DFT results

With DFT (r2SCAN), we obtain for scheelite-type calcium molybdenum oxide (I4₁/a) (using the r2SCAN-rVV10 relaxed structure) (remark: of the electrons alone, at long wavelengths) a refractive index of 1.95 and a birefringence of 0.00505. When it is measured, the refractive index is 1.974 (powellite, tetragonal, at 589 nm) and the size of the birefringence is 0.011 (powellite, at 589 nm).
Calculations on orthorhombic bismuth orthotantalate (r2SCAN-optimized structure) with r2SCAN with independent particles and HSE06's gap, at long wavelengths yield a refractive index of 2.23 and a birefringence of 0.0316.
Calculations on 1:2 ordered perovskite barium magnesium niobium oxide with revPBE (remark: of the electrons alone, at long wavelengths) yield a refractive index of 2.19 and a birefringence of 0.0446.
With PBE+D3, we obtain for rock salt strontium monoselenide (remark: of the electrons alone, at long wavelengths) a refractive index of 2.29 and a birefringence of 0.000. As measured, it has a refractive index of 2.22 (at 589 nm).
With DFT (r2SCAN), we obtain for orthorhombic CdSb (cadmium monoantimonide) (Pbca) (r2SCAN-D4 optimized structure) (remark: of the electrons alone, at long wavelengths) a refractive index of 4.52 and a birefringence of 0.207. Experiment gives it a refractive index of 4.46 (single crystal, along b, polarised mid-infrared interference fringes).
Calculations on 2H-molybdenum(IV) selenide with revPBE (remark: it relaxed far from the starting structure; of the electrons alone, at long wavelengths) yield a refractive index of 2.93 and a birefringence of 1.87. In experiments on it, the refractive index is 4.83 (2H, at 750 nm, Kramers-Kronig reflectivity) and the size of the birefringence is 1.44 (layered, uniaxial, at 1550 nm, optically negative, spectroscopic ellipsometry).
With HSEsol, we obtain for monoclinic Bi₂Mo₂O₉ (P2₁/c) (remark: of the electrons alone, at long wavelengths) a refractive index of 2.17 and a birefringence of 0.0419.
With revPBE+D3, we obtain for rock-salt PbSe (Fm-3m) (remark: of the electrons alone, at long wavelengths) a refractive index of 4.62 and a birefringence of 0.000. In the lab, it shows a refractive index of 4.6 (at 3000 nm).
Calculations on cubic cadmium difluoride with PBE+D3 (remark: of the electrons alone, at long wavelengths) yield a refractive index of 1.69 and a birefringence of 0.000. Experimentally, CdF2 (Fm-3m) has a refractive index of 1.56 (at 589 nm, 298 K).
Calculations on wurtzite cadmium monosulfide (using the r2SCAN-rVV10 relaxed structure) with r2SCAN+rVV10 with independent particles and r2SCAN+rVV10's gap (remark: at long wavelengths) yield a refractive index of 2.38 and a birefringence of 0.00785. When it is measured, the refractive index is 2.506 (wurtzite, at 589 nm, 293 K) and the size of the birefringence is 0.023 (cadmium yellow pigment).
With r2SCAN0, we obtain for triclinic disilver dimolybdate (remark: of the electrons alone, at long wavelengths) a refractive index of 2.07 and a birefringence of 0.144.
Calculations on monoclinic B₄C (tetraboron carbide) (Cm) with r2SCAN0 (remark: of the electrons alone, at long wavelengths) yield a refractive index of 2.52 and a birefringence of 0.0296. In experiments on B4C (trigonal, R-3m), the refractive index is 3.231 (at 589 nm).
With PBE+D3, we obtain for paraelectric SbSI (Pnma) (remark: of the electrons alone, at long wavelengths) a refractive index of 3.31 and a birefringence of 0.892. Experimentally, SbSI (phase not stated) has a refractive index of 3.2 (single crystal, middle principal value, typical value).
With HSEsol, we obtain for Ca2MgSi2O7 (P-421m) (remark: of the electrons alone, at long wavelengths) a refractive index of 1.64 and a birefringence of 0.00794. Experimentally, Ca2MgSi2O7 (P-421m) has a refractive index of 1.63 (akermanite, at 589 nm, single value for birefringent crystal) and a size of the birefringence of 0.008 (åkermanite, at 589 nm, approximate value).
Calculations on rock salt sodium fluoride (Fm3̄m) (r2SCAN-optimized structure) with r2SCAN with independent particles and G0W0's gap, at long wavelengths yield a refractive index of 1.29 and a birefringence of 0.000. In the lab, NaF (Fm-3m) shows a refractive index of 1.32 (average index).
With DFT (r2SCAN), we obtain for B1 rubidium bromide (using the r2SCAN-rVV10 relaxed structure) (remark: of the electrons alone, at long wavelengths) a refractive index of 1.56 and a birefringence of 0.000. Experiment gives it a refractive index of 1.553 (single crystal, at 589 nm, 298 K).
Calculations on kotoite-type trinickel diborate (structure optimized with r2SCAN+U) with r2SCAN+U with independent particles and G0W0's gap, at 589 nm yield a refractive index of 1.89 and a birefringence of 0.0372.
With r2SCAN with independent particles and HSE06's gap, at long wavelengths, we obtain for inverse perovskite barium lithium fluoride (r2SCAN-optimized structure) a refractive index of 1.56 and a birefringence of 0.000. Experiment gives LiBaF3 (Pm-3m) a refractive index of 1.544 (at 632.8 nm).
With DFT (LDA), we obtain for monoclinic Nd₂Ti₂O₇ (neodymium dititanate) (P2₁) (remark: of the electrons alone, at long wavelengths) a refractive index of 2.38 and a birefringence of 0.109.
With B3LYP, we obtain for monoclinic GaTe (C2/m) (remark: it relaxed far from the starting structure; of the electrons alone, at long wavelengths) a refractive index of 2.23 and a birefringence of 0.952.
Calculations on BaGd2ZnO5 (Pnma) (on the r2SCAN+rVV10 structure) with hybrid DFT (HSE06) (remark: on the structure from r²SCAN+rVV10, of the electrons alone, at long wavelengths) yield a refractive index of 2.03 and a birefringence of 0.0223.
Calculations on beryllonite (sodium beryllium phosphate) with HSEsol (remark: of the electrons alone, at long wavelengths) yield a refractive index of 1.55 and a birefringence of 0.00983. When NaBePO4 (P21/c) is measured, the refractive index is 1.558 (beryllonite, at 589 nm, monoclinic mineral) and the size of the birefringence is 0.009 (beryllonite, single crystal, at 589 nm).
With DFT (r2SCAN), we obtain for tetragonal Ba₉SrTi₁₀O₃₀ (P4) (r2SCAN-D4 optimized structure) (remark: of the electrons alone, at long wavelengths) a refractive index of 2.35 and a birefringence of 0.135.
With revPBE+D3, we obtain for BN (F-43m) (remark: of the electrons alone, at long wavelengths) a refractive index of 2.14 and a birefringence of 0.000. As measured, BN (F-43m) has a refractive index of 2.117 (cubic (zincblende), at 589 nm, 300 K). As measured, BN (hexagonal layered (hBN), P63/mmc) has a size of the birefringence of 0.9 (single crystal, at 250 nm, optically negative, imaging spectroscopic ellipsometry).
With revPBE, we obtain for orthorhombic TbMnO₃ (terbium manganite) (Pnma) (remark: of the electrons alone, at long wavelengths) a refractive index of 2.69 and a birefringence of 0.192.
Calculations on rock salt barium monoselenide with DFT-PBEsol (remark: of the electrons alone, at long wavelengths) yield a refractive index of 2.34 and a birefringence of 0.000. Measurements on BaSe (Fm-3m) find a refractive index of 2.268 (B1, at 589 nm).
With DFT-PBEsol, we obtain for PrAlO3 (R-3c) (remark: of the electrons alone, at long wavelengths) a refractive index of 2.16 and a birefringence of 0.0250.
Calculations on chalcopyrite ZnSiAs2 (I-42d) with hybrid DFT (HSE06) (remark: of the electrons alone, at long wavelengths) yield a refractive index of 3.21 and a birefringence of 0.0240. In experiments on ZnSiAs2 (I-42d), the refractive index is 3.1 (experimental value quoted from a compilation).
Calculations on orthorhombic YFO (Pnma) with PBE0 (remark: of the electrons alone, at long wavelengths) yield a refractive index of 2.22 and a birefringence of 0.0496. In experiments on it, the size of the birefringence is 0.034 (single crystal, n_a - n_b, light along c, wavelengths 1100-1800 nm; later compensator data somewhat smaller, polarization rotation spectrum).
Calculations on CaFeSi2O6 (C2/c) with B3LYP (remark: of the electrons alone, at long wavelengths) yield a refractive index of 1.73 and a birefringence of 0.0283. As measured, it has a refractive index of 1.74 (hedenbergite, at 589 nm, mean refractive index) and a size of the birefringence of 0.027 (hedenbergite, at 589 nm).
Calculations on NaCl-type lithium hydride with DFT (r2SCAN) (remark: of the electrons alone, at long wavelengths) yield a refractive index of 1.96. As measured, LiH (Fm-3m) has a refractive index of 1.9847 (at 589.2 nm, 298 K, prism refraction).
Calculations on chalcopyrite zinc germanium diphosphide with PBE0 (remark: of the electrons alone, at long wavelengths) yield a refractive index of 3.07 and a birefringence of 0.0316. Experimentally, it has a refractive index of 3.1 (chalcopyrite, mid-infrared) and a size of the birefringence of 0.04 (at 10600 nm).